Formula	Space group	Theory	Result	experiment
titanite-type CaSi2O5	C2/c	HSE	formation energy -3.01 eV/atom	CaSi2O5 (P-1): formation enthalpy -2483 kJ/mol (by high-temperature oxide melt calorimetry)
Mg2CuAu3Zn10	Cm, No. 8	r²SCAN	mean distance from the Cu site to its 11 nearest neighbours 2.683 Å	-